According to PBE0, SbSeI in P3m1 has a calculated energy band gap of 2.12 eV. As measured, SbSeI (Pnma) has a band gap of 1.66 eV.

According to LAK, ScAuO2 in P63/mmc (-1% biaxial strain in the (0001) plane) has a me* of 0.63 m_e.

At the GGA-PBEsol level, VCuPd2 in I-4m2 shows a lowest q = 0 optical phonon frequency ν_opt (minus sign if imaginary) of 165.4 cm-1.

According to GGA-PBEsol, In3Ga3P4Sb2 in P3m1 has an arithmetic mean of the Voigt and Reuss shear moduli of 31.86 GPa, a VRH Young's modulus of 81.43 GPa, a c11 of 108.0 GPa, a c12 of 38.31 GPa, a c13 of 33.03 GPa and a c33 of 125.9 GPa.